Calculated properties

| Crystal | Space group | System | Method | Remark | Theoretical E_gap [eV] | expt. |
|---|---|---|---|---|---|---|
| TaV3Nb2Ru2 | Fmmm | - | LDA | - | 0.00 | - |
| Ag1 B1 S2 | C2/m | lattice parameters set to AgBSe2 values | HISS | - | 0.00 | - |
| Al3 Fe2 Mn1 | P4/mmm | - | HSE06 | doubtful: it relaxed to a cell whose proportions differ from the given one's by over 8% | 0.00 | - |
| Ni2PtAg3Bi6 | R-3 | +1% biaxial strain in the (0001) plane, other dimensions held | PBEsol | - | 0.00 | - |
| beta-Sn | I41/amd | -2.4% uniaxial strain along [100] | HSE12s | - | 0.00 | unstrained Sn (I41/amd): band gap = 0 eV (a metal, no gap) |
| Ba1 P3 W1 | C2/m | - | optB86b-vdW | - | 0.00 | - |
| Ga1 Si1 Ta2 | R3m | - | HSE06 | - | 0.00 | - |
| Si7C | Pmm2 | -0.8% uniaxial strain along [100] | PBEsol | - | 0.00 | - |